Calculated properties

DFT-PBEsol gives La3Au2 (space group I4/mmm) (remark: doubtful) a lattice parameter c of 19.00 Å.
hybrid DFT (HSE06) predicts that SiGe4 (space group R-3m) (-2% (11-20) biaxial strain) has a lattice parameter c of 47.74 Å, a density ρ of 4.901 g cm⁻³, a mean distance to the closest neighbouring atom of 2.394 Å, a shortest Si nearest-neighbour distance of 2.372 Å and a first-shell Si bond distance (max.) of 2.399 Å.
DFT (r2SCAN) gives BaScB2O6 (space group R-3) (-2% uniaxial strain along [1-100]) a lattice parameter c of 16.98 Å, a density ρ of 3.816 g cm⁻³, a mean distance to the closest neighbouring atom of 1.584 Å, a shortest Ba nearest-neighbour distance of 2.882 Å, a first-shell Ba bond distance (max.) of 3.396 Å and an average lateral strain of 0.761 %.
DFT-PBEsol gives HfMnGaC (space group P-6m2) (remark: doubtful) a lattice parameter c of 12.76 Å.
In the lab, unstrained SnO2 (rutile, P42/mnm) shows a = 4.74, c = 3.19 Å. In the lab, unstrained SnO2 (tetragonal, P42/mnm) shows a density of 6950 kg/m³, or 6.95 g/cm³ (293 K). hybrid DFT (HSE06) predicts that rutile SnO2 (space group P42/mnm) (-0.75% biaxial strain in the (100) plane) has a lattice parameter c of 3.169 Å, a density ρ of 6.959 g cm⁻³, a mean distance to the closest neighbouring atom of 2.055 Å, a shortest O nearest-neighbour distance of 2.055 Å, a first-shell O bond distance (max.) of 2.061 Å and a (100) out-of-plane strain of 0.950 %.
hybrid DFT (HSE06) predicts that LaAgW2O8 (space group I-4) (+1% uniaxial strain along [110]) has a lattice parameter c of 11.61 Å, a density ρ of 7.181 g cm⁻³, a mean distance to the closest neighbouring atom of 1.910 Å, a shortest Ag nearest-neighbour distance of 2.561 Å, a first-shell Ag bond distance (max.) of 2.678 Å and an average lateral strain of -0.332 %.
When unstrained BaO (Fm-3m) is measured, the density is 5.992 g/cm³. hybrid DFT (HSE06) predicts that NiAs-type BaO (space group P63/mmc) (-2% biaxial strain in the (10-10) plane) has a lattice parameter c of 6.462 Å, a density ρ of 6.382 g cm⁻³, a mean distance to the closest neighbouring atom of 2.695 Å, a shortest Ba nearest-neighbour distance of 2.695 Å, a first-shell Ba bond distance (max.) of 2.751 Å and a (10-10) out-of-plane strain of 1.797 %.
DFT (r2SCAN) gives WPtNi2Al4 (space group R3m) (+1.5% uniaxial strain along [11-20]) a lattice parameter c of 20.85 Å, a density ρ of 9.390 g cm⁻³, a mean distance to the closest neighbouring atom of 2.511 Å, a shortest W nearest-neighbour distance of 2.588 Å, a first-shell W bond distance (max.) of 3.051 Å and an average lateral strain of -0.507 %.
Experimentally, unstrained GaSe (3-layer polytype, R3m) has a = 3.755, c = 23.92 Å. Experimentally, unstrained GaSe (hexagonal) has a density of 5.03 g/cm³ (300 K). HSE06+D3 predicts that gamma-GaSe (uniaxial strain ε = +0.5% along [11-20]) has a lattice parameter c of 24.51 Å, a density ρ of 4.914 g cm⁻³, a mean distance to the closest neighbouring atom of 2.454 Å, a shortest Se nearest-neighbour distance of 2.458 Å and a first-shell Se bond distance (max.) of 2.462 Å.
DFT (r2SCAN) gives RbAgPtF6 (space group P312) (remark: doubtful: two programs disagree under PBEsol) a lattice parameter c of 5.481 Å.
DFT (r2SCAN) gives BaCa2NP (space group P4/mmm) (under 1.5 GPa) (remark: doubtful) a lattice parameter c of 5.285 Å.
hybrid DFT (HSE06) gives Ti3Pt4Bi4 (space group I-42m) (+2% (100) biaxial strain) a lattice parameter c of 12.60 Å, a density ρ of 11.63 g cm⁻³, a mean distance to the closest neighbouring atom of 2.675 Å, a shortest Pt nearest-neighbour distance of 2.611 Å, a first-shell Pt bond distance (max.) of 2.792 Å and a (100) out-of-plane strain of -2.356 %.
hybrid DFT (HSE06) predicts that Ba3Mg4Zn2Sb6 (space group P31m) (uniaxial strain ε = -1.6% along [11-20]) has a lattice parameter c of 8.157 Å, a density ρ of 4.886 g cm⁻³, a mean distance to the closest neighbouring atom of 2.944 Å, a shortest Sb nearest-neighbour distance of 2.786 Å, a first-shell Sb bond distance (max.) of 2.910 Å and an average lateral strain of 0.397 %.
As measured, unstrained Bi2O2Se (tetragonal layered, I4/mmm) has a = 3.88, c = 12.16 Å. hybrid DFT (HSE06) gives Bi2O2Se (space group I4/mmm) (uniaxial strain ε = -0.75% along [100]) a lattice parameter c of 12.26 Å, a density ρ of 9.581 g cm⁻³, a mean distance to the closest neighbouring atom of 2.496 Å, a shortest Se nearest-neighbour distance of 3.279 Å, a first-shell Se bond distance (max.) of 3.887 Å and an average lateral strain of 0.231 %.
DFT (r2SCAN) predicts that MgMnCoPt (space group P-42m) (-1% (100) biaxial strain) has a lattice parameter c of 6.112 Å, a density ρ of 9.835 g cm⁻³, a mean distance to the closest neighbouring atom of 2.593 Å, a shortest Mn nearest-neighbour distance of 2.544 Å, a first-shell Mn bond distance (max.) of 3.206 Å and a (100) out-of-plane strain of 1.478 %.
hybrid DFT (HSE06) predicts that HgGa4As4Se (space group R3m) (uniaxial strain ε = +3.6% along [1-100]) has a lattice parameter c of 50.22 Å, a density ρ of 5.833 g cm⁻³, a mean distance to the closest neighbouring atom of 2.467 Å, a shortest Hg nearest-neighbour distance of 2.555 Å, a first-shell Hg bond distance (max.) of 2.694 Å and an average lateral strain of -0.796 %.